L12 Pt3In in Pm-3m, (111) surface by DFT-r2SCAN → adsorption energy of H by r2SCAN -0.66 eV, adsorption energy of O by r2SCAN 1.20 eV, adsorption energy of H less that of O by r2SCAN -1.87 eV
monoclinic calcium orthovanadate in C2/m by DFT-HSE06 → computed least direct gap 5.33 eV, density 3.41 g/cm³, energy above competing phases 10 meV/atom [measured: Ca3V2O8 (R3c): density 3.177 g/cm³ (X-ray density); Ca3V2O8 (R3c): band gap 3.55 eV (powder, UV-vis diffuse reflectance)]
monoclinic BaSc2F8 in C2 by r²SCAN+rVV10 → flatness of the equilibrium shape 1.17, share of the equilibrium shape on its main form of face 26 %
tetragonal Sc4HfN4 in I4/m by r²SCAN+rVV10 → volume 13 Å³ per atom
NaNb6Te6Se2 in P-3 by r²SCAN+rVV10 → volume 23 Å³ per atom
orthorhombic Au2GeO3 (101) in P212121 by DFT-r2SCAN → surface energy 0.6 J/m²
Ni2CoTi3(PO4)6 in R3 by r²SCAN+U (remark: the magnetic order is undecided) → largest atomic moment 2.60 μB, magnetisation 0.03 T, lead of parallel spins over the best other order -1 meV per magnetic atom
monoclinic CuNbO3 (110) in C2/m by DFT-r2SCAN (remark: on (110), next to Cu and O) → barrier to splitting adsorbed H2 in r2SCAN 0.89 eV, barrier to splitting gaseous H2 in r2SCAN 0.822 eV, energy of H2's fragments side by side in r2SCAN 0.67 eV, transition-state energy for splitting H2 in r2SCAN 0.82 eV
trigonal Pd3Au2Bi (10-12) in P-3m1 by DFT-r2SCAN → work function 4.7 eV
orthorhombic K2PdO2 (011) in Immm by DFT-r2SCAN → surface energy 0.5 J/m²
tetragonal Ba2Ca2Bi2S in I4/mmm by r²SCAN+rVV10 → energy of formation -1.6 eV per atom
tetragonal Cd4BeTe5 in I-4, Na_Cd center by r²SCAN+rVV10, against HSE06's band edges → defect's deepest level, from the nearer band edge 0.17 eV, dopant acceptor level above the valence-band top 0.17 eV